DFT results

Task: estimate the DFT-r2SCAN result for B2 VRu.
Answer: electronic DOS in a window of about ±0.4 eV centered on the Fermi energy 1.564 states/eV per atom

Q: What does rVV10 give for Cd substituting for Ga (site 3 of 7) in InGa7Te3Se5 (space group P3m1) (1 in 21)?
A: The substitutional energy is 0.85 eV.

Q: What does DFT-HSE06 give for the (100) surface plane of Sr2Cu2ZnO2S2 (space group I4/mmm) (7.9 Å film)?
A: The calculated E_gap is 1.89 eV.
As measured, bulk Sr2Cu2ZnO2S2 (I4/mmm) has a band gap of 2.7 eV.

Q: What does DFT-PBEsol give for the neutral K vacancy in KTe3O6F (space group R-3) (44-atom cell) (remark: doubtful)?
A: The net spin magnetization integrated over the cell is 0.418 μ_B and the max. atomic spin moment ms is 0.013 μ_B.

Task: estimate the DFT-HSE06 result for the (110) surface of Ti4Co5Ag (space group P4/mmm) (4.2 Å film).
Answer: electronic DOS in a window of about ±0.2 eV centered on the Fermi energy 0.644 states/eV per atom

Q: What does DFT-r2SCAN give for the neutral Rb vacancy in FrRb2Ag3As2 (space group R-3m) (32-atom cell)?
A: The avg. 1NN radial relaxation around the defect (+ outward, − inward) is -0.068 Å and the largest host-atom relaxation distance is 0.405 Å.

Q: What does DFT-PBEsol give for the (0001) surface plane of Fe3Pt (space group R-3m) (4.3 Å film)?
A: The γ_surf is 2.50 J/m².

Task: estimate the DFT-PBEsol result for Ta2CN (space group P-6m2).
Answer: volume 10.9 A^3/atom

Q: What does DFT (LDA) give for a substitutional Ir impurity at the Co site in Nb3Co (space group Pm-3n) (1 in 8) (remark: doubtful: it includes the strain energy of another functional's geometry)?
A: The substitutional energy is -1.36 eV.

Q: What does DFT-r2SCAN give for Zr3IrNi2Zn3 (space group P-62m)?
A: The lattice constant a is 7.070 Å, the lattice constant c is 3.302 Å, the ρ is 9.053 g/cm³, the average nearest-neighbor distance ⟨dNN⟩ is 2.618 Å and the minimum atomic pair distance r_min is 2.557 Å.

Task: estimate the optB86b-vdW result for HfTiNiSi3 (space group Amm2).
Answer: electronic DOS in a window of about ±0.2 eV centered on the Fermi energy 0.723 states/eV per atom

Q: What does DFT-r2SCAN give for a substitutional Ag impurity at the vanadium site in tetragonal scheelite BVO (1 in 4)?
A: The substitutional energy is 11.79 eV.